Simulation summary

- high-pressure orthorhombic FeP<sub>4</sub>: r2SCAN formation energy -0.33 eV per atom
- ZrAu2Zn (space group Fm-3m): PBEsol formation energy -0.50 eV per atom
- LaSb<sub>2</sub> (space group Cmce): r²SCAN+rVV10 formation energy -1.04 eV per atom; vs observed: formation enthalpy -276 kJ/mol (300 K, direct-reaction isoperibol calorimetry)
- half-Heusler AsCoTi: r2SCAN formation energy -0.86 eV per atom
- Cd<sub>2</sub>Pd<sub>2</sub>Sr (space group I4/mmm): r2SCAN formation energy -0.51 eV per atom
- Heusler Co<sub>2</sub>MnSn: PBE formation energy -0.08 eV per atom; vs observed: formation enthalpy -62.41 kJ/mol (powder, 298 K, high-temperature direct synthesis calorimetry)
- AgPb2Br5 (space group C2/c): r²SCAN+rVV10 formation energy -0.90 eV per atom
- ErBiO3 (space group R3c): r2SCAN formation energy -2.59 eV per atom
- AuCN (space group P6mm): rev-vdW-DF2 formation energy 0.38 eV per atom
- CaMg4Pd (space group Cmcm): PBEsol formation energy -0.32 eV per atom
- Au<sub>3</sub>Bi<sub>2</sub>Na<sub>3</sub> (space group R-3m): r²SCAN+rVV10 formation energy -0.31 eV per atom
- B<sub>2</sub>CCo<sub>2</sub>Th (space group I4/mmm): r2SCAN formation energy -0.42 eV per atom
- CrKS<sub>4</sub>Sn (space group Pm): r²SCAN+rVV10 formation energy -1.01 eV per atom
- Ca<sub>2</sub>ErGa<sub>3</sub> (space group Cmcm): r2SCAN formation energy -0.58 eV per atom
- AlCaN<sub>3</sub>Si (space group Cm): r2SCAN formation energy -1.50 eV per atom
- PtIn8Pb2 (space group P4/mmm): r2SCAN formation energy -0.12 eV per atom
- CuO<sub>2</sub>Rb (space group Cmcm): r²SCAN+rVV10 formation energy -1.16 eV per atom
- Ca<sub>2</sub>Nb<sub>3</sub>O<sub>10</sub>Tl (space group P2<sub>1</sub>/c): r2SCAN formation energy -2.92 eV per atom
- CdK<sub>2</sub>Sn<sub>4</sub> (space group Imm2): r²SCAN+rVV10 formation energy -0.18 eV per atom
- Ga<sub>2</sub>HfSe<sub>4</sub> (space group P-3m1): r²SCAN+D4 formation energy -1.05 eV per atom
- Al<sub>4</sub>LuNi (space group Cmcm): r2SCAN formation energy -0.55 eV per atom
- AlBeRe<sub>3</sub>Si<sub>4</sub> (space group Cm): r2SCAN formation energy -0.46 eV per atom
- NaInSiO4 (space group Pnma): r²SCAN+rVV10 formation energy -2.49 eV per atom
- CdF<sub>6</sub>Ni (space group R-3): r²SCAN+U formation energy -1.87 eV per atom
- K2Si4O9 (space group P63/m): r2SCAN formation energy -2.86 eV per atom; vs observed: K2Si4O9 (β): formation enthalpy -4330.4 kJ/mol (298 K)
- SiSnTe<sub>5</sub> (space group I-4): r2SCAN formation energy -0.01 eV per atom
- BN (space group P-6m2): r²SCAN+D4 formation energy -1.40 eV per atom; vs observed: BN (hexagonal (graphite-like), P63/mmc): formation enthalpy -254 kJ/mol
- C<sub>4</sub>Th<sub>3</sub>Y (space group Pm-3m): r2SCAN formation energy -0.37 eV per atom
- In<sub>2</sub>MoNbS<sub>4</sub> (space group P-6m2): rev-vdW-DF2 formation energy -0.83 eV per atom
- As<sub>2</sub>CoO<sub>6</sub> (space group P-31m): r²SCAN+U formation energy -1.44 eV per atom
- BiBr<sub>2</sub>I (space group C2/m): r²SCAN+D3 formation energy -0.68 eV per atom
- BrCl (space group C2/m): r²SCAN+rVV10 formation energy -0.09 eV per atom